First-principles data

DFT-PBE predicts that HfGeSi2O8 [#21] has a cell volume per atom of 10.7 Å^3/atom.
PET-OMat-S+D3(BJ) (machine-learned potential) predicts that ordered In0.75Ga0.25Se0.5S0.5 [#156] ((0001) in-plane biaxial strain of -2%) has a cell volume per atom of 25.9 Å^3/atom.
DFT-PBE predicts that wurtzite gallium arsenide has a cell volume per atom of 24.0 Å^3/atom. When GaAs (F-43m) is measured, the volume is 22.59 Å³/atom (diffraction).
SevenNet-l3i5 (machine-learned potential) gives BaSnZr2O6 (barium tin zirconium oxide) [#38] a cell volume per atom of 15.3 Å^3/atom.
DFT-PBE predicts that LaIn3 [Pm-3m] has a cell volume per atom of 27.6 Å^3/atom.
DFT-PBE predicts that rocksalt lead telluride [#225] (ε_[111] = -0.75%, uniaxial) has a cell volume per atom of 35.3 Å^3/atom. Experiment gives unstrained PbTe (Fm-3m) a volume of 33.36 Å³/atom (120 K, diffraction).
DFT (r2SCAN) gives HgZnS2 [Cm] (-3% uniaxial strain along [010]) a cell volume per atom of 22.4 Å^3/atom.
r2SCAN+rVV10 gives cubic lanthanum aluminate [#221] ((001) in-plane biaxial strain of +2.4%) a cell volume per atom of 11.1 Å^3/atom. As measured, unstrained LaAlO3 (Pm-3m) has a volume of 11.11 Å³/atom (diffraction).
GFN1-xTB (tight binding) gives Al3PAs2 [#44] (ε_[100] = +2%, uniaxial) a cell volume per atom of 21.7 Å^3/atom.
DFT (LDA) predicts that ordered Ge0.4Si0.6 [#166] has a cell volume per atom of 20.4 Å^3/atom.
DFT-PBE gives Rb2LaLuS4 (rubidium lanthanum lutetium sulfide) [#12] a cell volume per atom of 28.8 Å^3/atom.
DFT-PBE gives Zr2TaNb2N5 (zirconium tantalum niobium nitride) [#44] (ε_[100] = +2%, uniaxial) a cell volume per atom of 11.4 Å^3/atom.
PET-OMAD-S (machine-learned potential) predicts that ScInN2 [P4/nmm] has a cell volume per atom of 11.9 Å^3/atom.
SevenNet-l3i5 (machine-learned potential) gives ScGe2TaO6 [Fm-3m] (at 4 GPa) a cell volume per atom of 12.7 Å^3/atom.
r2SCAN+rVV10 gives gray selenium a cell volume per atom of 26.8 Å^3/atom. Measurements on it find a volume of 27.26 Å³/atom (diffraction).
PET-MAD-S 1.6 (machine-learned potential) predicts that the Pt-Zn-Sn compound Pt3Zn3Sn2 [#25] has a cell volume per atom of 17.1 Å^3/atom.
DFT (LDA) gives ZrO2 [P42/nmc] a cell volume per atom of 10.8 Å^3/atom. When it is measured, the volume is 11.13 Å³/atom (diffraction).
DFT (r2SCAN) gives 14H-silicon carbide [#156] ((10-10) in-plane biaxial strain of +1.5%) a cell volume per atom of 10.6 Å^3/atom. As measured, unstrained SiC (P3m1) has a volume of 10.35 Å³/atom (diffraction).
SevenNet-0 (machine-learned potential) predicts that CoAl (cobalt aluminide) [#166] has a cell volume per atom of 12.8 Å^3/atom.
CHGNet 0.3.0 (machine-learned potential) predicts that Ca3Hf3Cd2C2 [P-4m2] (-1.5% biaxial strain in the (001) plane) has a cell volume per atom of 20.9 Å^3/atom.
PET-OMat-S (machine-learned potential) predicts that HfWO5 (hafnium tungsten oxide) [#31] has a cell volume per atom of 14.6 Å^3/atom.
AM05 predicts that Ni [I4/mmm] (at 8 GPa) has a cell volume per atom of 10.1 Å^3/atom. Measurements on Ni (Fm-3m) at ambient pressure find a volume of 10.94 Å³/atom (293 K, diffraction).
DFT-PBE predicts that W3MoFe8 [P3m1] (+1% biaxial strain in the (10-10) plane) (remark: doubtful) has a cell volume per atom of 12.4 Å^3/atom.
SevenNet-l3i5 (machine-learned potential) gives K2SnBr6 [P21/c] (remark: doubtful: it relaxed to a cell whose proportions differ from the given one's by over 8%) a cell volume per atom of 37.0 Å^3/atom.